Computed values

crystal, symmetry, system, theory, remark, result, experiment
triclinic copper tungstate, -, -, r2SCAN+D3, -, bulk modulus 128 GPa, "bulk modulus = 139 GPa (triclinic cuproscheelite, high-pressure powder x-ray diffraction)"
CeIn3, Pm-3m, -, r2SCAN+D4, -, formation energy -0.54 eV/atom, "formation enthalpy = -47.88 kcal/mol (AuCu3 type, 298 K, DTA)"
α-germanium selenide, -, lattice parameters and atomic positions from r2SCAN+rVV10, r2SCAN+rVV10 with independent particles and HSE06's gap, at long wavelengths, refractive index 3.52; birefringence 0.0919, refractive index = 4.25 (at 589 nm)
YAB (YAB), -, -, PBE, -, elastic constant C33 249 GPa; elastic constant C44 66.5 GPa; elastic constant C66 95.2 GPa, "C33 = 270.9 GPa (295 K, ultrasonic pulse-echo), C44 = 74.9 GPa (295 K, ultrasonic pulse-echo)"